DFT results

We ran r2SCAN on CuV$_2$O$_6$ (copper vanadium oxide) [P$\bar{1}$, No. 2] (uniaxial strain ∥ [001]: -0.5%) and found that its highest spin magnetic moment among all atomic sites is 0.662 μ_B, its energy relative to the unstrained structure is 0.108 meV per atom and its uniaxial stress σ (positive in tension) is -0.305 GPa. When unstrained CuV2O6 (triclinic, P-1) is measured, the ordered moment is 0.7 μB (for Cu, 0 K, powder neutron diffraction with NMR extrapolation). We ran LDA on AcCuF6 [C2/m] (at 10 GPa) and found that its highest spin magnetic moment among all atomic sites is 1.045 μ_B. We ran r2SCAN on Mn$_3$Si (manganese silicide) [Fm$\bar{3}$m, No. 225] (remark: doubtful: the run may have ended in a false, metastable or unconverged electronic or spin state) and found that its highest spin magnetic moment among all atomic sites is 1.652 μ_B. Experiment gives it an ordered moment of 1.72 μB (D0_3, for Mn, 4.2 K, C site). When Sr$_2$Mn$_3$As$_2$O$_2$ [I$\bar{4}$m2, No. 119] (at the lattice parameters of Ba$_2$Mn$_3$As$_2$O$_2$) is calculated with HSE06, the highest spin magnetic moment among all atomic sites is 4.442 μ_B. Measurements on unstrained Sr2Mn3As2O2 (I4/mmm) find an ordered moment of 3.4 μB (for Mn in the Mn₂As₂ layers, at 4 K, by neutron diffraction).